Simulation summary

At the HSE level, a PtHfSr(100) slab (space group P4/nmm) (9.3 Å thick film) shows a work function of 3.0 eV. According to GGA-PBEsol, the (010) surface of ScGaN2 (space group C2/m) (4.6 Å film) (remark: doubtful: the cell's symmetry or starting geometry may have kept it from a lower structure) has a work function of 3.9 eV. At the GGA-PBEsol level, a film with its surfaces parallel to the (10-10) planes of Cu2Pd3Mg (roughly 7 Å in thickness, a {211} face of the cubic parent, outermost copper substituted with gold) shows a theoretical band gap of 0.0 eV. At the GGA-PBEsol level, the neutral point defect V_{Ga} (site 2 of 4) in AlGa4Sb5 (space group Cm) (simulation box of 30 atoms) shows a net spin moment of the cell of 1 μB and a largest spin moment on one atom of 0.097 μB. At the LDA level, Nb substituting for Ti in TiMnTe4 (space group P-3m1) (1 in 4) shows a density of states within about 0.4 eV of the Fermi level of 0.707 states/eV per atom, a spin polarisation near the Fermi level of -16.09 % and a largest spin moment on one atom of 2.753 μB. According to HSE, L12 Ir3Ti (space group Pm-3m) has a theoretical band gap of 0.0 eV. At the PET-MAD-S 1.6 (machine-learned potential) level, BaRa3F8 (space group Pm-3m) shows a volume of 22 Å³/atom. At the HSE level, the point defect As_{N} in Al3GaN4 (space group I-42m) (1 of 20 replaced) (remark: doubtful: the cell isn't fully relaxed) shows a theoretical widest gap near the Fermi level of 3.276 eV and a theoretical gap between filled and empty levels of 3.276 eV. Experiment gives Al0.75Ga0.25N (alloy, wurtzite, P63mc) a band gap of 5.25 eV (film, 300 K, deep-UV photoluminescence). According to PET-OMat-S (machine-learned potential), Cd5SSeTe3 (space group R3m) has a bulk modulus of 38 GPa. At the GGA-PBEsol level, the point defect Ge_{Al} in AlZn8Mg3 (space group R3m) (1 of 4 replaced) shows a substitution energy of 0.1 eV. At the PBEsol+D3 level, the point defect Cd_{Ag} in AgBaTeF (space group P4/nmm) (x_Cd = 25%) (remark: doubtful) shows a net spin moment of the cell of 0.000 μB and a largest spin moment on one atom of 0.000 μB. At the r2SCAN+D3(BJ) level, the point defect S_{Se} (next to 3 Na, 2 Sc and 1 Y) in ScYNa2Se4 (space group P2/m) (x_S = 12.5%) shows a theoretical widest gap near the Fermi level of 1.851 eV and a theoretical gap between filled and empty levels of 1.851 eV. At the rigid-ion Morse (force field) level, an ilmenite-type MgGeO3(10-11) slab (space group R-3) (16.4 Å thick film) shows a surface energy of 1.9 J/m2. At the LDA level, the (100) surface of ZnIn2SnSb4 (space group I-42m) (6.4 Å film) shows an ionization energy of 4.9 eV. At the PET-OMat-S (machine-learned potential) level, CuIrLaCa (space group Amm2) (remark: without LO-TO splitting) shows a top optical phonon of 179 cm-1. At the vdW-DF-cx level, a GaSb(001) slab (space group P42/mnm) (6.5 Å thick film) (remark: doubtful) shows a work function of 4.6 eV. In the lab, GaSb (zincblende, F-43m) shows a work function of 4.76 eV. At the vdW-DF3-opt1 level, a Cu2SiSe3(100) slab (space group Cmc21) (17.2 Å thick film) shows a theoretical smallest direct gap of 0.869 eV. At the BEEF-vdW level, the (100) surface of MgLu2Ge2 (space group P4/mbm) (10.6 Å film) shows a work function of 3.4 eV. According to LDA, the point defect In_{Si} in SiS2 (space group P21/c) (1 of 12 replaced) (remark: doubtful) has a net spin moment of the cell of 0.001 μB and a largest spin moment on one atom of 0.002 μB. According to MACE-MPA-0 (machine-learned potential), Ni5Fe4 (space group Immm) (remark: without LO-TO splitting) has a top optical phonon of 263 cm-1. According to GGA-PBEsol, the point defect Ni_{Ru} (next to 6 Ru and 8 Ti) in Ru3Ti2Sc (space group P4/mmm) (1 of 12 replaced) has a substitution energy of 0.5 eV. According to HSE, TaHfSb2 (space group P21) has an energy of formation of -0.4 eV/atom. At the r²SCAN level, Ga3AuPd4Sr2 (space group P-4m2) shows an energy of formation of -0.7 eV/atom. According to r²SCAN, the (100) surface of Bi2Se3 (space group P21/m) (14.4 Å film) has an ionization energy of 5.8 eV. At the r²SCAN level, the point defect Si_{N} in ZnN2O6 (space group Pa-3) (1 of 8 replaced) shows a substitution energy of -4.4 eV. At the optB88-vdW level, a PdPt4Ru(110) slab (space group P4/mmm) (7.7 Å thick film) shows a work function of 5.7 eV. At the r²SCAN level, Au3Rb2CsAs2 (space group R-3m) (remark: doubtful) shows a mean electron mass of 0.35 m_e. According to MACE-MPA-0 (machine-learned potential), a H-phase AlTi2N(10-10) slab (10.3 Å thick film) has a surface energy of 2.5 J/m2. At the r2SCAN+D3(BJ) level, a GaCd2AgO4(100) slab (space group I-42m) (12.8 Å thick film) shows a theoretical band gap of 0.4 eV. At the r²SCAN level, the point defect Co_{Fe} in Al2FeLiO6 (space group C2/m) (1 of 5 replaced) (remark: not the ground state; doubtful: the cell isn't fully relaxed) shows a net spin moment of the cell of 14 μB and a largest spin moment on one atom of 2.563 μB. According to HSEsol, GaIn2As2Sb (space group I-4m2) has a theoretical band gap of 0.2 eV. According to GGA-PBEsol, Mo4Nb5 (space group I4/mmm) has a density of states within about 0.2 eV of the Fermi level of 0.632 states/eV per atom.